formula, space group, system, experiment, method, remark, result
"lanthanum-doped zinc blende GaN, 25 at.% on the cation sublattice", -, "stress-free, one quasi-random Ga36La12N48 cell", -, DFT-LDA, not checked against measurements, lattice constant a 4.699 Å
perovskite-structured SrZrO3, -, "(001) film at +2% biaxial strain, space group Pnma, pseudocubic axes a ≤ b", -, DFT (PBEsol), not checked against measurements, lattice constant a 4.171 Å; lattice constant b 4.171 Å; lattice constant c 4.035 Å; volume per formula unit 70.21 Å³; mean bond angle at the anions that join octahedra 155.9 degrees
Lu2CoGa8, P4/mmm, -, "a = 4.181, c = 10.903 Å (tetragonal Ho2CoGa8 type, powder XRD)", r2SCAN meta-GGA, -, lattice constant a 4.145 Å; lattice constant c 10.838 Å
Sr4Ti3O10 in the Ruddlesden-Popper structure, -, "(001) film at 0% biaxial strain, space group Cmce, the ideal Ruddlesden-Popper cell's axes a ≤ b", -, DFT-LDA, not checked against measurements, lattice constant a 3.849 Å; lattice constant b 3.849 Å; lattice constant c 27.772 Å; volume per formula unit 205.72 Å³; mean bond angle at the anions that join octahedra 175.8 degrees
"AlN, layered hexagonal, buckling suppressed by constraint, B dopant on 4.17% of cation sites", -, "clamped to the wurtzite phase's (0001) plane at +3% biaxial strain, one quasi-random Al46B2N48 cell", -, r2SCAN meta-GGA, not checked against measurements, lattice constant a 3.179 Å; lattice constant c 4.320 Å
perovskite cell of 4 SrTiO3 units with 1 of its titanium atoms replaced by hafnium, -, "(001) film clamped to the lattice of SrVO3, space group P4, pseudocubic axes a ≤ b", -, DFT (PBEsol), not checked against measurements; for one orientation of the dopants, lattice constant a 3.811 Å; lattice constant b 3.811 Å; lattice constant c 4.081 Å; volume per formula unit 59.26 Å³; mean bond angle at the anions that join octahedra 165.4 degrees
"antimony-doped zinc blende GaN, 25 at.% on the cation sublattice", -, "stress-free, one quasi-random Ga36Sb12N48 cell", -, DFT (PBEsol), not checked against measurements, lattice constant a 4.663 Å
anatase TiO2 with 3 Ga for Ti and 1 interstitial Ga in 16 formula units, -, "lowest arrangement found, stress-free, space group P1, the ideal anatase cell's axes a ≤ b", -, r2SCAN+rVV10, not checked against measurements, lattice constant a 3.807 Å; lattice constant b 3.823 Å; lattice constant c 9.452 Å; volume per formula unit 34.38 Å³; largest deviation of a cell angle from 90° 0.1 degrees
a random zinc-blende In0.25Al0.75P alloy, -, -, -, r2SCAN meta-GGA, -, lattice constant a 5.580 Å; mean Al-P bond length 2.381 Å; mean In-P bond length 2.532 Å
polar orthorhombic (Pca21) Hf0.5Zr0.5O2 with N on 1.56% of the anion sites and F on 1.56% of the anion sites, -, "stress-free, one quasi-random Hf16Zr16O62NF cell", -, r2SCAN meta-GGA, not checked against measurements, lattice constant a 5.267 Å; lattice constant b 5.055 Å; lattice constant c 5.087 Å
"Al0.75Sc0.25N, layered hexagonal, buckling suppressed by constraint, Ga dopant on 16.7% of cation sites", -, "clamped to the wurtzite phase's (0001) plane at +3% biaxial strain, one quasi-random Al28Sc12Ga8N48 cell", -, r2SCAN meta-GGA, not checked against measurements, lattice constant a 3.328 Å; lattice constant c 4.426 Å
"strontium- and titanium-codoped wurtzite AlN, with 25% and 25% of cation sites occupied, respectively", -, "stress-free, one quasi-random Al24Sr12Ti12N48 cell", -, r2SCAN+rVV10, not checked against measurements, lattice constant a 3.373 Å; lattice constant c 5.233 Å
polar orthorhombic (Pca21) HfO2 with Gd on 6.25% of the cation sites and compensating vacancies on 1.56% of the O sites, -, "(111) film at -1% biaxial strain, one quasi-random Hf30Gd2O63 cell", -, DFT (PBEsol), not checked against measurements, lattice constant a 5.219 Å; lattice constant b 5.020 Å; lattice constant c 5.067 Å
"GaN, layered hexagonal, buckling suppressed by constraint, Y dopant on 41.7% of cation sites", -, "stress-free, one quasi-random Ga28Y20N48 cell", -, r2SCAN+rVV10, not checked against measurements, lattice constant a 3.618 Å; lattice constant c 4.799 Å
"AlN, layered hexagonal, buckling suppressed by constraint, In dopant on 16.7% of cation sites", -, "clamped to the wurtzite phase's (0001) plane at +3% biaxial strain, one quasi-random Al40In8N48 cell", -, DFT-LDA, not checked against measurements, lattice constant a 3.248 Å; lattice constant c 4.428 Å
layered hexagonal (held flat) AlN with B on 16.7% of the cation sites and Y on 16.7% of the cation sites, -, "stress-free, one quasi-random Al32B8Y8N48 cell", -, r2SCAN+rVV10, not checked against measurements, lattice constant a 3.365 Å; lattice constant c 4.509 Å
"Al0.67Sc0.33N, layered hexagonal, buckling suppressed by constraint, La dopant on 16.7% of cation sites", -, "stress-free, one quasi-random Al24Sc16La8N48 cell", -, r2SCAN+rVV10, not checked against measurements, lattice constant a 3.614 Å; lattice constant c 4.509 Å
A7 phosphorus, -, -, -, DFT (PBEsol), "without dispersion, so weakly bound layers or chains may lie too far apart", lattice constant a (hexagonal axes) 3.442 Å; lattice constant c (hexagonal axes) 8.801 Å
Ca3Sn2O7 in the Ruddlesden-Popper structure, -, "stress-free, space group Cmc21, the ideal Ruddlesden-Popper cell's axes a ≤ b", -, r2SCAN+rVV10, -, lattice constant a 3.978 Å; lattice constant b 3.978 Å; lattice constant c 19.611 Å; volume per formula unit 155.08 Å³
polar orthorhombic (Pca21) ZrO2 with Dy on 12.5% of the cation sites and compensating vacancies on 3.12% of the O sites, -, "stress-free, one quasi-random Zr28Dy4O62 cell", -, DFT-LDA, not checked against measurements; a more distorted form of the stress-free polar phase is lower, lattice constant a 5.224 Å; lattice constant b 5.058 Å; lattice constant c 5.104 Å
polar orthorhombic Hf0.5Zr0.5O2 (space group 29) with cation-site Sc at 6.25% and compensating O vacancies on 1.56% of the O sublattice, -, "(111) film at +2% biaxial strain, one quasi-random Hf15Zr15Sc2O63 cell", -, r2SCAN meta-GGA, not checked against measurements, lattice constant a 5.301 Å; lattice constant b 5.088 Å; lattice constant c 5.125 Å
rock salt AlN with Mg on 4.17% of the cation sites and Hf on 4.17% of the cation sites, -, "stress-free, one quasi-random Al44Mg2Hf2N48 cell", -, DFT-LDA, not checked against measurements, lattice constant a 4.052 Å
rock-salt phase of AlN containing 8.33 at.% Zn (cation basis) and 8.33 at.% O (anion basis), -, "stress-free, one quasi-random Al44Zn4N44O4 cell", -, r2SCAN+rVV10, not checked against measurements, lattice constant a 4.056 Å
polar orthorhombic HfO2 (space group 29) with cation-site Sm at 12.5% and compensating O vacancies on 3.12% of the O sublattice, -, "stress-free, one quasi-random Hf28Sm4O62 cell", -, r2SCAN+rVV10, not checked against measurements, lattice constant a 5.264 Å; lattice constant b 5.071 Å; lattice constant c 5.127 Å